Computed values

N2NbZr in P-6m2, (0001) plane strained biaxially by +1.5% / DFT (LDA) / atomic volume: 11.1 Å³ per atom
PbS5Sn4 in I4/mmm, (001) plane strained biaxially by +1.6% / WC / atomic volume: 25.3 Å³ per atom
ordered Ga0.2Al0.8P in I-4m2 / PW91 / atomic volume: 20.9 Å³ per atom
α-Sn in Fd-3m / DFT-r2SCAN / atomic volume: 35.3 Å³ per atom; vs experimental value: volume 34.19 Å³/atom (diffraction)